DFT results

With G₀W₀@r2SCAN, we obtain for trigonal BiLaPbO<sub>6</sub> (space group P312, no. 149) a calculated E<sub>g</sub>^G₀W₀ of 3.32 eV.
With HSE (33% exact exchange) defect energies in mass action, we obtain for 450 °C-annealed GaSb with a GaAs content of 20% and zinc doping of 10^19.18 cm⁻³ (growth conditions: 550 °C, anion share 0.5, 10^−1 bar hydrogen) a log₁₀ of the valence-band hole concentration in cm⁻³ of 19.18, a log₁₀ of the charge carried by compensating defects in e per cm³ of 12.4 and a dopant chemical potential relative to saturation of -0.453 eV.
With r2SCAN+rVV10, we obtain for tetragonal InSbO<sub>4</sub> (space group P-42<sub>1</sub>m, no. 113) a calculated minimum vertical gap between the valence and conduction bands of 1.53 eV.
Calculations on palmierite-type V<sub>2</sub>Ba<sub>3</sub>O<sub>8</sub> with DD-r2SCANH with spin-orbit coupling yield a DD-r²SCANH direct–fundamental gap difference E<sub>g</sub>,dir − E<sub>g</sub> of 0.18 eV.
Calculations on rhombohedral Al<sub>2</sub>LiNaO<sub>4</sub> (space group R-3m, no. 166) with hybrid DFT (HSE06) yield a calculated bandgap of 7.39 eV.
Calculations on InZrS2 (space group R-3m) with DFT (r2SCAN) yield a mean atomic volume of 24.8 A^3/atom.
With VASP (PBE), we obtain for Sb in Cu at 395 °C and −1.3 GPa (remark: positive pressure is hydrostatic tension) an Ω<sub>rel</sub> of the solute of 12.3 Å³, an attempt frequency ν<sub>0</sub> of 3.14 THz, an activation energy of diffusion of the solute of 1.47 eV and a log10 of the solute diffusion coefficient in cm²/s of -13.13.
With DFT (r2SCAN), we obtain for the (001) tetragonal Ir<sub>2</sub>BaP<sub>2</sub> surface (space group I4/mmm, no. 139) (alternative termination) a surface energy per unit area of 0.81 J/m^2.
Calculations on EuAgBi (space group P63/mmc) with r2SCAN+rVV10 yield a ΔE<sub>f</sub> of -0.69 eV per atom.
Calculations on YMgI5 (space group P2/m) with r2SCAN+rVV10 yield a density of 4.49 g/cc, a formation energy ΔE<sub>cp</sub> relative to the most competing phases of 98 meV per atom and a cohesion energy of 3.27 eV per atom.
Calculations on B-doped Si (10^18.5 cm⁻³) grown at 1200 °C with HSE (25% exact exchange in Si, 33% in Ge) defect energies with mass action yield a log₁₀ of the valence-band hole concentration in cm⁻³ of 18.50 and a dopant chemical potential relative to saturation of -0.448 eV.
Calculations on orthorhombic HgNiTb (space group Cmcm, no. 63) with DFT (PBEsol) yield a density of 11.86 g/cc and a N(E<sub>F</sub>) of 0.61 per eV per atom.
With DFT (PBE), we obtain for the (001) tetragonal Ir<sub>2</sub>BaGe<sub>2</sub> surface (space group I4/mmm, no. 139) a work function Φ of 1.53 eV.
With DFT-LDA, we obtain for tetragonal Zn<sub>2</sub>CuRh (space group P4/mmm, no. 123) a mean atomic volume of 12.3 A^3/atom.
With DFT (r2SCAN), we obtain for an O interstitial (O<sub>i</sub>) in cubic RuNb<sub>3</sub> (space group Pm-3n, no. 223) a binding energy of a single interstitial O atom of 2.19 eV, a relaxation volume of one O interstitial of 7.9 Å³ and a net cell magnetic moment change ΔM for one added O atom of 0.00 Bohr magnetons.
With band alignment in G0W0 (on r2SCAN's bands), we obtain for the (111) orthorhombic OsSrO<sub>5</sub> surface (space group Pbcm, no. 57) an ionisation energy of the most stable surface (G₀W₀) of 8.06 eV and an EA (G0W0) of 4.85 eV.
With DFT (r2SCAN), we obtain for the (001) tetragonal Zr<sub>3</sub>Te surface (space group I-4, no. 82) a surface energy per unit area of 1.28 J/m^2.
Calculations on tetragonal IF<sub>5</sub> (space group I4, no. 79) with vdW-DF-cx yield a density of 3.60 g/cc and a formation energy ΔE<sub>cp</sub> relative to the most competing phases of 6 meV per atom. When IF5 (C2/c) is measured, the density is 3.678 g/cm³ (273.15 K).
Calculations on the (103) surface of PdAc2O4 (space group I4/mmm) with DFT (r2SCAN) yield a work function Φ of 4.64 eV.
With r2SCAN+rVV10, we obtain for NaCl-type ThC a net magnetic moment μ of 0.00 μB per atom.
With r2SCAN+rVV10, we obtain for LaZrGe (space group I4/mmm) a net magnetic moment μ of 0.54 μB per atom.
With DFT (PBE), we obtain for tetragonal Sn<sub>4</sub>Cu<sub>3</sub>PtTh<sub>2</sub> (space group P-4m2, no. 115) a density of 10.16 g/cc, a formation energy ΔE<sub>cp</sub> relative to the most competing phases of 52 meV per atom, a cohesion energy of 4.58 eV per atom and a N(E<sub>F</sub>) of 0.41 per eV per atom.
With DFT (r2SCAN), we obtain for Cu4Zn2Sc2S7 (space group P3m1) a density of 4.37 g/cc, a cohesion energy of 4.21 eV per atom and a N(E<sub>F</sub>) of 0.218 per eV per atom.
Calculations on GeS2 (space group P42/nmc) with r2SCAN+rVV10 yield a density of 3.41 g/cc, a formation energy ΔE<sub>cp</sub> relative to the most competing phases of 26 meV per atom and a cohesion energy of 3.78 eV per atom. In the lab, GeS2 (orthorhombic, Fdd2) shows a density of 3.01 g/cm³ (298 K). In the lab, GeS2 (phase not stated) shows a cohesive energy of 3.63 eV per atom (heats of formation).
With DFT (r2SCAN), we obtain for tetragonal PdMg<sub>2</sub>LaSi (space group I4/mmm, no. 139) a mean atomic volume of 21.1 A^3/atom.
Calculations on triclinic Zn<sub>3</sub>P<sub>2</sub>O<sub>8</sub> (space group P-1, no. 2) with DFT (PBEsol) yield a shallow-donor binding energy in the hydrogenic effective-mass approximation of 88.78 meV, an orbit radius of a donor electron in the hydrogenic model of 8.8 Å and a total (electronic + ionic) dielectric constant ε<sub>0</sub> for screening of a point charge of 9.5.
With HSE06+D3, we obtain for defect chalcopyrite Al<sub>2</sub>ZnSe<sub>4</sub> a calculated bandgap of 3.45 eV. When Al2ZnSe4 (I-4) is measured, the band gap is 3.52 eV (13 K, optical energy gap).
Calculations on CdGeO<sub>3</sub> ilmenite with DFT (r2SCAN) yield a ΔE<sub>f</sub> of -1.63 eV per atom.
Calculations on KNaCo2O4 (space group I-4) with r2SCAN+U yield a density of 3.65 g/cc and a formation energy ΔE<sub>cp</sub> relative to the most competing phases of 90 meV per atom.
With DFT (r2SCAN), we obtain for Er2RhIrGa4 (space group Amm2) (remark: 4f levels left out) a calculated bandgap of 0.00 eV.
With DFT (r2SCAN), we obtain for BaLaCuO4 (space group I4mm) a net magnetic moment μ of 0.00 μB per atom.
Calculations on orthorhombic PtScY<sub>2</sub> (space group Pnma, no. 62) with a learned potential, on a structure that the potential relaxed and DFT didn't yield a mean atomic volume of the structure optimised with a machine-learned potential and not with DFT of 25.16 A^3/atom, a ΔE<sub>f</sub> with both energy and relaxation from an ML potential instead of DFT of -0.694 eV per atom and a machine-learned force field energy above the hull of competing phases (MLFF-optimised geometry, not optimised by DFT) of 57 meV per atom.